DFT results

Calculations on CsBrI6 in C2/m, no. 12 with GGA-PBEsol yield a cell volume per atom of 46.0 Å³ per atom.

With MACE-MPA-0 (machine-learned potential), we obtain for Ta2OsIr2NiZn2 in C222, no. 21 (at a pressure of 10 GPa) a cell volume per atom of 14.2 Å³ per atom.

With r²SCAN, we obtain for ordered AlP0.2As0.6Sb0.2 in C222, no. 21 (C2 site ordering, fraction of unlike pairs = 40%) a cell volume per atom of 23.6 Å³ per atom.

Calculations on LaAgW2O8 in I-4 with HSE yield a cell volume per atom of 14.3 Å³ per atom.

With PET-MAD-S 1.6 (machine-learned potential), we obtain for hafnium nitride (Hf4N3) in R-3m, no. 166 a cell volume per atom of 13.2 Å³ per atom.

Calculations on intermetallic Sr3PtIn3Sn2 in P-62m, no. 189 with GGA-PBEsol yield a cell volume per atom of 26.9 Å³ per atom.

Calculations on tin tantalum oxide (SnTaO3) in C2, no. 5 with PET-OMat-S (machine-learned potential) yield a cell volume per atom of 17.4 Å³ per atom. Measurements on SnTaO3 (Pm-3m) find a volume of 11.68 Å³/atom (diffraction).

With r²SCAN, we obtain for ordered Hf0.25Zr0.75P in P-3m1, no. 164 a cell volume per atom of 18.5 Å³ per atom.

Calculations on FePd6Ir in P4/mmm with GGA-PBEsol (remark: doubtful) yield a cell volume per atom of 14.2 Å³ per atom.

Calculations on C2H7N3O2 in P-1 with r2SCAN+rVV10 yield a cell volume per atom of 7.6 Å³ per atom. Experimentally, it has a volume of 7.98 Å³/atom (293 K, diffraction).

With r²SCAN, we obtain for Cd3S2Se in C2/c, no. 15 a cell volume per atom of 21.2 Å³ per atom.

Calculations on Hg3Be5S7Se in P3m1, no. 156 ((10-10) biaxial strain, ε = +2.4%) with PET-MAD-S 1.6+D3(BJ) (machine-learned potential) yield a cell volume per atom of 18.8 Å³ per atom.

Calculations on C2Cl2FNS in P212121, no. 19 ((001) biaxial strain, ε = +3.6%) with r2SCAN+D3(BJ) yield a cell volume per atom of 20.5 Å³ per atom. As measured, unstrained C2Cl2FNS (P212121) has a volume of 20.56 Å³/atom (193 K, diffraction).

With GGA-PBEsol, we obtain for Mn3GeSn2 in P6/mmm (spins ferromagnetic) a cell volume per atom of 17.0 Å³ per atom.

With MEAM (force field), we obtain for intermetallic W4Ni in I4/m, no. 87 ((001) biaxial strain, ε = -2%) (remark: doubtful: it relaxed to a cell whose proportions differ from the given one's by over 8%) a cell volume per atom of 14.5 Å³ per atom.

Calculations on InGa3BSb5 in R3m, no. 160 with PET-MAD-S 1.6 (machine-learned potential) yield a cell volume per atom of 27.8 Å³ per atom.

With PET-OMat-S (machine-learned potential), we obtain for intermetallic SrPd3Cu2 in P6/mmm, no. 191 a cell volume per atom of 17.9 Å³ per atom.

With HSE06+D3, we obtain for C6H16O14 in P-1, no. 2 (at a pressure of 4 GPa) a cell volume per atom of 6.5 Å³ per atom. When C6H16O14 (P-1) at ambient pressure is measured, the volume is 7.50 Å³/atom (295 K, diffraction).

With LDA, we obtain for intermetallic TiW2 in P63/mmc, no. 194 a cell volume per atom of 16.5 Å³ per atom.

With PET-OMat-S (machine-learned potential), we obtain for ordered IrGe0.4Si0.6 in P2/m, no. 10 (at a pressure of 4.5 GPa) a cell volume per atom of 13.9 Å³ per atom.

Calculations on LiScTaCoCu2Al3 in Pm, no. 6 ((001) biaxial strain, ε = -0.8%) with r²SCAN yield a cell volume per atom of 14.9 Å³ per atom.

Calculations on YCu2BiO2Se2 in Cm, no. 8 with GGA-PBEsol yield a cell volume per atom of 16.3 Å³ per atom.

Calculations on beta-ZrSi in Cmcm with HISS yield a cell volume per atom of 17.3 Å³ per atom. Experiment gives ZrSi (Cmcm) a volume of 17.49 Å³/atom (diffraction).

With r²SCAN, we obtain for intermetallic MnFe3Ni12 in P4/mmm, no. 123 a cell volume per atom of 10.9 Å³ per atom.

With PET-MAD-S 1.6 (machine-learned potential), we obtain for intermetallic RuNiCu in Imm2, no. 44 a cell volume per atom of 11.9 Å³ per atom.

With HSE, we obtain for MgGa2Se3Te in P1, no. 1 (P1 site ordering, fraction of unlike pairs = 50%) a cell volume per atom of 27.4 Å³ per atom.

With rigid-ion Morse (force field), we obtain for ordered Ba2.5Sr0.5Ti2O7 in Amm2, no. 38 (at a pressure of 1.5 GPa) a cell volume per atom of 13.9 Å³ per atom.

With SevenNet-0+D3(BJ) (machine-learned potential), we obtain for C3H3IO2 in Cmce, no. 64 (at a pressure of 0.5 GPa) a cell volume per atom of 12.5 Å³ per atom. In experiments on C3H3IO2 (Cmce) at ambient pressure, the volume is 13.97 Å³/atom (213 K, diffraction).

With MACE-MPA-0 (machine-learned potential), we obtain for K2PdNiH6 in P-3m1 a cell volume per atom of 13.5 Å³ per atom.

With PET-OMat-S (machine-learned potential), we obtain for Ti2CoCu in I4/mmm a cell volume per atom of 13.9 Å³ per atom.

With rev-vdW-DF2, we obtain for WHfS2Te2 in P-3m1, no. 164 a cell volume per atom of 22.2 Å³ per atom.

With GGA-PBEsol, we obtain for In4Al2Sb3As3 in P-4m2 a cell volume per atom of 29.5 Å³ per atom.